Calculated properties

rock-salt SnAs; MACE-MPA-0 (machine-learned potential) (remark: without LO-TO splitting); top zone-centre optical mode 90 cm⁻¹
delta-AuSn (P63/mmc); DFT-PBEsol (remark: without LO-TO splitting); top zone-centre optical mode 162 cm⁻¹
Ni2AsBr (P-4m2, tetragonal); DFT-PBEsol (remark: without LO-TO splitting); top zone-centre optical mode 326 cm⁻¹
cubic GaN, uniaxially strained by +0.8% along [001]; revPBE+D3 (remark: without LO-TO splitting); top zone-centre optical mode 576 cm⁻¹; vs experiment: unstrained GaN (F-43m): highest zone-centre phonon 552 cm⁻¹
Al2O3 (R3m, rhombohedral); DFT (r2SCAN) (remark: without LO-TO splitting); top zone-centre optical mode 864 cm⁻¹; vs experiment: Al2O3 (corundum, R-3c): highest zone-centre phonon 751 cm⁻¹ (ceramic, Raman backscattering)
Ta2NS (Amm2, orthorhombic); PET-OMat-S (machine-learned potential) (remark: without LO-TO splitting); top zone-centre optical mode 654 cm⁻¹
Li3AlN2 (I4_1/amd, tetragonal); PET-OMat-S+D3(BJ) (machine-learned potential) (remark: without LO-TO splitting); top zone-centre optical mode 1004 cm⁻¹
LaSb2FeO6 (R3); PET-OMat-S (machine-learned potential) (remark: doubtful: it relaxed to a cell whose proportions differ from the given one's by over 8%; without LO-TO splitting); top zone-centre optical mode 689 cm⁻¹
Ba2GaSbO6 (P4/mmm, tetragonal); SevenNet-l3i5 (machine-learned potential) (remark: without LO-TO splitting); top zone-centre optical mode 609 cm⁻¹
LiAgCS3 (Cc, monoclinic); MACE-MPA-0 (machine-learned potential) (remark: without LO-TO splitting); top zone-centre optical mode 859 cm⁻¹
AlB2P2Sb (P3m1, trigonal), at a pressure of 10 GPa; PBE+D3(BJ) (remark: without LO-TO splitting); top zone-centre optical mode 783 cm⁻¹
LuInGa2O6 (P-3m1, trigonal), keeping the ScInGa2O6 lattice; DFT-PBEsol (remark: without LO-TO splitting); top zone-centre optical mode 697 cm⁻¹
MgAg2 (Fd-3m, cubic); rVV10 (remark: without LO-TO splitting); top zone-centre optical mode 249 cm⁻¹
ZrSiO4 (Cmmm); DFT-PBE (remark: without LO-TO splitting); top zone-centre optical mode 813 cm⁻¹; vs experiment: ZrSiO4 (zircon, tetragonal, I41/amd): highest zone-centre phonon 1008 cm⁻¹ (Raman spectroscopy)
Ti2AlN3 (P6_3mc, hexagonal); MACE-MPA-0 (machine-learned potential) (remark: without LO-TO splitting); top zone-centre optical mode 572 cm⁻¹
NbC (Fm-3m, cubic), keeping the VC lattice; DFT (r2SCAN) (remark: without LO-TO splitting); top zone-centre optical mode 763 cm⁻¹
ordered Cd0.5Zn0.5Se (P3m1, trigonal), at a pressure of 6 GPa; PET-MAD-S 1.6 (machine-learned potential) (remark: without LO-TO splitting); top zone-centre optical mode 242 cm⁻¹
CoRu2NiSi4 (Pm, monoclinic); MACE-MPA-0 (machine-learned potential) (remark: without LO-TO splitting); top zone-centre optical mode 383 cm⁻¹
ordered Ga0.5Al0.5P (P-4m2, tetragonal), +1% (001) biaxial strain; GFN1-xTB (tight binding) (remark: without LO-TO splitting); top zone-centre optical mode 388 cm⁻¹
B2 CoAl (Pm-3m, cubic), +0.5% (001) biaxial strain; EAM (force field) (remark: without LO-TO splitting); top zone-centre optical mode 291 cm⁻¹
Cd3Zn5 (Pmm2); PET-MAD-S 1.6 (machine-learned potential) (remark: doubtful: it relaxed to a cell whose proportions differ from the given one's by over 8%; without LO-TO splitting); top zone-centre optical mode 199 cm⁻¹
GeSc2Se2Te2 (I-4m2); SevenNet-l3i5 (machine-learned potential) (remark: without LO-TO splitting); top zone-centre optical mode 229 cm⁻¹
InGa4AlAs6 (P3m1, trigonal); PET-OMat-S (machine-learned potential) (remark: without LO-TO splitting); top zone-centre optical mode 349 cm⁻¹
ordered In0.5Ga0.5Se (P6_3mc, hexagonal); PBE+D3(BJ) (remark: without LO-TO splitting); top zone-centre optical mode 266 cm⁻¹